When a 2D sheet of HfSSe (P3m1) (1 monolayer) is calculated with PET-OMat-S+D3(BJ) (machine-learned potential), the cleavage energy Ecl is 0.40 J m-2. We ran DFT (PBE) on Co2Al5(100) surface (C2/m) (4.2 Å slab) and found that its work function Φ is 4.41 eV. We ran DFT (PBEsol) on trirutile-type MgTa2O6(001) surface (18.4 Å slab) and found that its electron affinity is 4.83 eV. We ran rev-vdW-DF2 on a sheet of 1T-SnSe2 (P-3m1) (4 layers) and found that its electron affinity is 5.57 eV. As measured, SnSe2 (P-3m1) has an electron affinity of 5.18 eV (n-type). We ran HSE06@PBE on RbBSe3(001) surface (P2_1/c) (8.9 Å slab) and found that its electron affinity is 2.52 eV. When SbPO4 (P2_1/m) is calculated with r2SCAN meta-GGA (remark: doubtful: it includes the strain energy of another functional's geometry), the formation enthalpy is -2.08 eV per atom. We ran DFT (PBE) on Zr4CN3 (Pm-3m) (remark: doubtful) and found that its electronic DOS in a window of about ±0.4 eV centered on the Fermi energy is 0.290 states/eV per atom. We ran PBE+D3(BJ) on a neutral Se-on-Zr antisite in ZrSSe (P63mc) (24-atom cell, from the pure elements) and found that its formation energy is 4.67 eV. We ran HSE03 on the (001) surface of InAs (Pa-3) (3.8 Å film) and found that its VBM depth below vacuum is 5.63 eV. Experiment gives InAs (F-43m) an ionisation energy of 5.31 eV (photothreshold). We ran DFT (PBE) on a sheet of Hf2SeS3 and found that its mean NN distance is 2.578 Å, its geometric thickness (center to center of the outermost atoms) is 3.276 Å, its cell parameter a is 7.361 Å and its average distance between Hf and its 6 nearest neighbours is 2.590 Å. We ran PET-OMat-S (machine-learned potential) on CrIrCoPb (F-43m) and found that its lowest q = 0 optical phonon frequency ν_opt (minus sign if imaginary) is 128.4 cm⁻¹. When a neutral O monovacancy (VO) (3-fold site) in M'-YTaO4 (P2/c) (24-atom supercell) is calculated with vdW-DF-C09, the theoretical largest gap near EF is 2.716 eV and the theoretical occupied-unoccupied gap is 0.956 eV. As measured, YTaO4 (P2/c) has an optical gap of 5.1 eV (at an unstated temperature, from absorption and luminescence, on a powder).